DFT results

* SrMn2As2 in I4/mmm: r2SCAN meta-GGA average volume per atom 21.8 Å³ per atom
* Pd3Se in #63: r2SCAN meta-GGA bulk modulus B_0 112 GPa
* AgCuGa2Se4 in #82, neutral vacant Se site (Va_Se): r2SCAN meta-GGA total magnetic moment change ΔM upon vacancy formation 0.00 Bohr magnetons
* Tc3Ni in #194, (0001) surface: the study of adsorption in the RPA (on RPBE's orbitals and structures) RPA energy of CO bound to a single surface atom minus that at its lowest-energy other site -0.09 eV
* La3Ni4P4 in #71: r2SCAN+rVV10 net spin moment 0.00 μ_B/atom
* Cd3Pt(H2PO3)8·4H2O in #1: r2SCAN+rVV10 bulk modulus B_0 38 GPa
* Y2Cd3In3 in Pmmm: r2SCAN meta-GGA crystallographic density D_x 7.48 g/cm^3, E_hull (compound itself excluded from the hull) 8 meV atom⁻¹, atomization energy per atom 2.79 eV per atom, total DOS at the Fermi energy 0.44 per eV per atom
* Sr2CuSi in #38: r2SCAN meta-GGA calculated band gap E_g 0.00 eV
* Sc3RuC4 in #71, (101) surface: r2SCAN+rVV10 workfunction 2.92 eV
* BaCaTi2O6 in #123: HSE06 hybrid DFT minimum vertical separation between the two lowest conduction bands near the CBM (HSE06, up to 5 eV) 0.00 eV
* MgCu2-type ZrW2: r2SCAN meta-GGA average volume per atom 18.5 Å³ per atom [expt.: volume = 18.51 Å³/atom (diffraction)]
* CaRh2O4 in #62: a learned potential, on slabs that it relaxed and DFT didn't average surface energy of the equilibrium crystal shape from slabs relaxed with a machine-learned potential rather than DFT 2.17 J/m2, fractional contribution of the dominant facet family to the Wulff surface area, using MLFF-relaxed rather than DFT-relaxed slabs 20 %, flatness of the equilibrium crystal shape from slabs relaxed with a machine-learning potential rather than DFT 1.04, equilibrium crystal shape (ECS) elongation from MLFF-relaxed slabs without DFT relaxation 1.06, Wulff shape sphericity (MLIP-relaxed slabs, no DFT relaxation) 0.951
* Ti5TaC3 in C2/m: r2SCAN meta-GGA degree of elongation of the equilibrium particle shape 1.13, Wulff shape flatness 1.04, Wulff-shape surface energy Σγ_hkl A_hkl/ΣA_hkl 2.66 J/m2, E_form (5 nm NP) -0.447 eV per atom, sphericity of the equilibrium crystal shape 0.95
* W64O in #119, ISPIN = 1: r2SCAN meta-GGA formation energy from the elements 0.01 eV per atom
* SrNi2Al9 in #191: r2SCAN meta-GGA average energy of a set of vacancies 0.64 eV
* BaCdTl3 in I4mm, (112) surface: r2SCAN meta-GGA (remark: on the Tl side of (112), next to Ba, Cd and Tl) DFT-r2SCAN energy of side-by-side H2 dissociation products 0.31 eV
* In16As15N in #217: r2SCAN+rVV10 net spin moment 0.00 μ_B/atom
* Li16Fe8CrB7O32 in #5: HSE06 hybrid DFT crystallographic density D_x 3.23 g/cm^3, E_hull (compound itself excluded from the hull) 67 meV atom⁻¹
* PtSn11O24 in #47: r2SCAN meta-GGA average volume per atom 12.0 Å³ per atom
* Ru2P in Pnma: r2SCAN meta-GGA crystallographic density D_x 9.83 g/cm^3, atomization energy per atom 5.77 eV per atom, total DOS at the Fermi energy 0.477 per eV per atom [expt.: density = 9.855 g/cm³ (x-ray)]
* SrGe2P2 in #105, (101) surface: r2SCAN+rVV10 (remark: may be polar) γ_surf 0.89 J/m2
* Ba3In2O6 in I4/mmm: HSE06 with spin-orbit coupling offset of the lowest direct bandgap above the fundamental bandgap (HSE06 hybrid functional with spin–orbit interaction) 0.71 eV, HSE06 energy gap without minus with spin-orbit interaction 0.00 eV
* Zn4Te3Se in #215, interstitial I atom (I_i): r2SCAN+rVV10 binding energy of an extra iodine atom to the host lattice -2.90 eV, ΔV_rel(I_i) 44.3 Å³, net cell magnetic moment change ΔM for one added I atom 1 Bohr magnetons
* CsI5 in #63, (104) surface: r2SCAN+rVV10 γ_surf 0.17 J/m2